Within HISS, Ga₂CS [P4̄m2] (lattice fixed to that of Al₂CS) is found to have a calculated band gap of 1.41 eV.
Within GW (G0W0@r2SCAN), RbSrCl₃ [R3̄] is found to have a calculated band gap of 8.28 eV.
Within evGW0@r2SCAN, Pb₂ZrTiO₆ [P4/mmm] is found to have a calculated band gap of 2.79 eV.
Within hybrid DFT (HSE06), CaCN₂ [P6₃/mmc] is found to have a calculated band gap of 4.84 eV.
Within DFT (r2SCAN), Hf₃ZrN₄O₂ [Amm2] is found to have a calculated band gap of 2.25 eV.
Within r2SCAN-L, Nb₂PtPd₃ [Pmm2] (+1.5% (100) biaxial strain, out-of-plane dimension fixed) is found to have a calculated band gap of 0.00 eV.
PdPtNi₂Si₄ [P1] (ordered, space group P1, 33% unlike pairs) was studied in hybrid DFT (HSE06), where its calculated band gap equals 0.00 eV.
Within DFT (LDA), Cs3AuGe4 [Pmmn] is found to have a calculated band gap of 0.88 eV.
Within rVV10, C₁₂H₈AgN₅O₃ [C2] is found to have a calculated band gap of 1.59 eV.
BeAg₂SnSe₄ [I4̄2m] (+2% (001) biaxial strain, out-of-plane dimension fixed) was studied in DFT-PBEsol, where its calculated band gap equals 0.00 eV.
Hf₃PtTe₈ [P3̄m1] was studied in rev-vdW-DF2, where its calculated band gap equals 0.00 eV.
Ti₂SiWC₄ [P3m1] was studied in PBEsol+DMFT, where its calculated band gap equals 0.00 eV.
Ti₂SnN [P6₃/mmc] was studied in DFT (r2SCAN), where its calculated band gap equals 0.00 eV.
HfZrV₂Se₈ [P2/m] was studied in rev-vdW-DF2, where its calculated band gap equals 0.00 eV.
CoNiAgSb₄ [C2/m] was studied in DFT (LDA), where its calculated band gap equals 0.00 eV.
BaMgYTaO₆ [F4̄3m] was studied in hybrid DFT (HSE06), where its calculated band gap equals 4.55 eV.
Within HISS, C₂₃H₆F₁₀O₂S₂ [P1̄] (1 GPa) is found to have a calculated band gap of 1.99 eV.
Within DFT (r2SCAN), La₂Au₃Al₄Ge [P4̄m2] (-3% strain applied along the [100] axis) is found to have a calculated band gap of 0.00 eV.
Bi₃SbO₂S₄ [Cm] (4.5 GPa) was studied in hybrid DFT (HSE06), where its calculated band gap equals 1.65 eV.
Mo₂SSe₃ [Cm] (0.5 GPa) was studied in rev-vdW-DF2, where its calculated band gap equals 0.00 eV.
Hf₅TaNbC₃ [P3m1] was studied in r2SCAN+rVV10, where its calculated band gap equals 0.00 eV.
Pd₃In [Pm3̄m] (uniaxially strained by +1.6% along [111], zero transverse strain) was studied in vdW-DF3-opt1, where its calculated band gap equals 0.00 eV.
Sc₂Fe₂CoAl [C2/m] (+2% (100) biaxial strain, out-of-plane dimension fixed) was studied in DFT (r2SCAN), where its calculated band gap equals 0.00 eV.
Experimentally, AgAlS2 (I-42d) has a band gap of 3.19 eV (single crystal, 300 K, thermoreflectance). AgAlS2 [R3m] was studied in LAK, where its calculated band gap equals 2.32 eV.
Within WC, BaPbSnBiO₆ [F4̄3m] is found to have a calculated band gap of 0.00 eV.
Within DD-RSH-CAM, OsCuC₅N₆O [I4mm] is found to have a calculated band gap of 5.53 eV.
Within DFT-PBEsol, Pt₃Cu₄ [R3m] (biaxially strained by +1.5% in the (101̄0) plane) is found to have a calculated band gap of 0.00 eV.
WMo₃Se₈ [P6̄m2] was studied in M06-SX, where its calculated band gap equals 1.59 eV.
C₉H₆AuClN₃PS₃ [P1̄] (2 GPa) was studied in r2SCAN+D3(BJ), where its calculated band gap equals 2.96 eV.
CuAgCdGeSe₂Te₂ [P1] (+2% strain applied along the [010] axis) was studied in hybrid DFT (HSE06), where its calculated band gap equals 0.63 eV.
Within HSE06+D3, C₁₀H₈N₂ [P2₁/c] is found to have a calculated band gap of 4.23 eV.
Within hybrid DFT (HSE06), AgCdGaTe2Se [Cc] (+3% biaxial strain in the (100) plane, other dimensions held) is found to have a calculated band gap of 0.84 eV.